First-principles data

When cubic RbKCu₂ (No. 225) (external pressure of 2 GPa) is calculated with r2SCAN, the calculated Eg is 0.00 eV.
We ran PBEsol on tetragonal Mg₂SnSiN₄ (No. 82) and found that its calculated Eg is 2.10 eV.
We ran GW (G0W0@PBE) on cubic cesium iodide (No. 225) ((001) biaxial strain, ε∥ = +3%, ε⊥ = 0) and found that its calculated Eg is 5.84 eV. Experimentally, unstrained CsI (Pm-3m) has a band gap of 6.4 eV.
We ran HSE06@PBE on tetragonal MgZn₃Te₄ (No. 121) and found that its calculated Eg is 2.34 eV. As measured, MgZn3Te4 (alloy, F-43m) has a band gap of 2.4 eV (UV-vis-NIR transmittance).
When rhombohedral AlGa₃O₆ (No. 146) ((0001) biaxial strain, ε∥ = +3%, ε⊥ = 0) is calculated with PBEsol, the calculated Eg is 2.29 eV. Measurements on Al0.5Ga1.5O3 (alloy, monoclinic beta, C2/m) find a band gap of 5.15 eV (film, XPS energy loss onset).
We ran GW (G0W0@LDA) on trigonal Ga₃PAs₂ (No. 156) and found that its calculated Eg is 1.24 eV.
We ran r2SCAN on trigonal Ga₅AlP₄As₂ (No. 156) and found that its calculated Eg is 0.73 eV.
When orthorhombic MgHf₂O₅ (No. 63) is calculated with LDA, the calculated Eg is 4.80 eV.
We ran PBE+D3(BJ) on Ge3Si3N8 (P-6) and found that its calculated Eg is 3.27 eV.
When Cd2Ta2O7 (Fd-3m) (+3% biaxial strain in the (001) plane) is calculated with SCAN, the calculated Eg is 2.29 eV. In experiments on unstrained Cd2Ta2O7 (Fd-3m), the band gap is 3.35 eV.
When tetragonal HfZrSi₂O₈ (No. 119) is calculated with PBEsol, the calculated Eg is 4.63 eV.
When a 2D slab of ScSb₃Se₃Te₃ is calculated with rVV10, the calculated Eg is 0.69 eV.
We ran r2SCAN on monoclinic Ti₄CrMoN₆ (No. 12) (uniaxial [100] strain of +3.6%) and found that its calculated Eg is 0.00 eV.
We ran HSE06@PBE on trigonal GaAl₂N₃ (No. 156) ((10-10) in-plane biaxial strain of -0.75%) and found that its calculated Eg is 4.31 eV. In experiments on GaAl2N3 (alloy, P63mc), the band gap is 4.87 eV (film, optical transmittance and reflectance).
When hexagonal molybdenum monosulfide (No. 194) is calculated with MS2, the calculated Eg is 0.00 eV.
When SrSnO3 (Pm-3m) (on the lattice of SrTiO3) is calculated with GLLB-SC, the calculated Eg is 5.49 eV. Measurements on unstrained SrSnO3 (Pnma) find an optical gap of 4.1 eV (roughly, an indirect gap, at an unstated temperature).